PrAgSb2 (P4/nmm): theory against experiment

Lattice constant a: calculated: GGA-PBEsol 4.33 Å | measured: 4.349 Å (polycrystal, quoted from Sologub et al.)
Lattice constant c: calculated: GGA-PBEsol 10.36 Å | measured: 10.67 Å (polycrystal, quoted from Sologub et al.)